SiSSe (Cc, #9) / r2SCAN meta-GGA / mean atomic volume: 24.5 A^3/atom
Sn3GeO8 (Immm) / optB88-vdW / mean atomic volume: 11.8 A^3/atom
Nb3Se2 (R-3m) / BEEF-vdW / mean atomic volume: 19.0 A^3/atom
Ba2HfPtO6 (Fm-3m, #225) / r2SCAN meta-GGA / mean atomic volume: 13.7 A^3/atom
TiNb2Si2C5 (P3m1, #156) / HSEsol / mean atomic volume: 12.1 A^3/atom
Sn5S2SeTe2 (C2/m, #12) / r2SCAN meta-GGA / mean atomic volume: 28.0 A^3/atom
CdZnTe2 (R3m, #160) / vdW-DF-C09 / mean atomic volume: 31.7 A^3/atom
Rh3Pd3Zn3InGa2 (Cmm2, #35), pressure: 4 GPa / r2SCAN meta-GGA / mean atomic volume: 14.0 A^3/atom
BaCa3Pd (Pm-3m, #221) / AM05 / mean atomic volume: 36.5 A^3/atom
YCa2SbO6 (R3, #146) / r2SCAN+D3(BJ) / mean atomic volume: 13.3 A^3/atom
Be4Si3CN8 (C2, #5), -3.6% uniaxial deformation along [001] / PET-OMAD-S (machine-learned potential) / mean atomic volume: 7.9 A^3/atom
KYS2 (P-3m1, #164) / SCAN / mean atomic volume: 26.0 A^3/atom; vs lab value: KYS2 (R-3m): volume = 25.54 Å³/atom (293 K, diffraction)
Mg8SeSTe6 (Pm), -2% uniaxial strain along [010] / HSE06 hybrid DFT / mean atomic volume: 30.9 A^3/atom
CaSnS2 (P4/mmm) / r2SCAN meta-GGA / mean atomic volume: 23.9 A^3/atom
Cu3Al3SiSe8 (P-4, #81) / PET-OMAD-S (machine-learned potential) / mean atomic volume: 21.8 A^3/atom
BaPbTe2 (R-3m, #166) / PET-OMat-S (machine-learned potential) / mean atomic volume: 40.0 A^3/atom